Simulation summary

NaBrO₃ (sodium bromate) (space group P2₁3, no. 198) was studied in revPBE, where its enthalpy of formation equals -0.5 eV per atom. Experiment gives it a formation enthalpy of -334.1 kJ/mol, or -0.6925 eV/atom (298.15 K, National Bureau of Standards evaluation of thermochemical measurements).

NaSc(SeO₃)₂ (space group Pnma, no. 62) was studied in r²SCAN, where its calculated electronic band gap equals 4.3 eV. In experiments on it, the optical gap is 5.5 eV (298 K, UV-vis diffuse reflectance).

Heusler Pd₂TiIn was studied in r²SCAN0, where its unit-cell edge length a equals 6.396 Å. Experiment gives it a = 6.365 Å.

Within r²SCAN, Cr2O3 (space group R-3c) (remark: in its own antiferromagnetic order) is found to have a magnetic moment of 0.0 Bohr magnetons per atom.

Within HSE, rutile-type osmium dioxide is found to have a calculated smallest direct band-gap energy Eg,dir of 0.53 eV.

Within HSEsol, ScCl3 (space group R-3) is found to have a calculated electronic band gap of 5.4 eV.

Within vdW-DF2, ZrCl₃ (zirconium trichloride) (space group P6₃/mcm, no. 193) is found to have a magnetic moment of 0.0 Bohr magnetons per atom.

Within r²SCAN0, RbTbSe₂ (space group R3̄m, no. 166) is found to have a cell volume per atom of 31 Å^3/atom. As measured, it has a volume of 30.37 Å³/atom (153 K, diffraction).

Within DD-RSH-CAM, Nd2Te3 (space group Pnma) (on the r2SCAN+rVV10 structure) (remark: 4f levels left out) is found to have a calculated electronic band gap of 0.3 eV. Experimentally, Nd2Te3 (Th3P4 type, I-43d) has a band gap of 0.6 eV.

Within r²SCAN, L12 HfRh₃ is found to have a vL of 5.51 km/s and a shear-wave speed of 3.06 km/s.

monoclinic Sr₂CaWO₆ (on the r2SCAN structure) was studied in G0W0@PBE, where its calculated smallest direct band-gap energy Eg,dir equals 5.08 eV. When it is measured, the band gap is 3.6 eV (powder, diffuse reflectance).

α-Zn3P2 (space group P42/nmc) was studied in PBE0, where its calculated smallest direct band-gap energy Eg,dir equals 1.78 eV. In experiments on it, the band gap is 1.5 eV (tetragonal, direct).